Calculated properties

compound	space group	case	theory	computed widest gap near the Fermi level [eV]	computed gap between filled and empty levels [eV]	observed
copper aluminum ditelluride (CuAlTe<sub>2</sub>)	I-42d	-	vdW-DF-cx	1.139	1.139	band gap = 2.06 eV
LiSrCuF6	P312	neutral He interstitial, 27-atom cell	r2SCAN	5.290	2.103	-
Cd<sub>3</sub>Mg<sub>3</sub>S<sub>2</sub>Te<sub>4</sub>	P1	Cl dopant on a S site (next to 2 Cd and 2 Mg), 1 out of 6	TM	1.152	0.000	-
zinc metasilicate (ZnSiO<sub>3</sub>)	Ibam	-	r²SCAN-L	3.660	3.660	-
Cd<sub>8</sub>S<sub>4</sub>SeTe<sub>3</sub>	P1	neutral S vacancy defect (site 1 of 4), cell size N<sub>atoms</sub> = 32	HSE06	1.238	1.238	-
ZnIn6SiN8	P-42m	-	HISS	1.637	1.637	-
SrPbHf2O6	Imm2	neutral O vacancy (site 1 of 3), 30-atom cell	HSE06	2.064	1.429	-
tantalum pentoxide (Ta<sub>2</sub>O<sub>5</sub>)	Cmmm	Sb dopant on a Ta site, 1 out of 8	HSE06	3.895	3.895	undoped Ta2O5 (phase not stated): band gap = 3.9 eV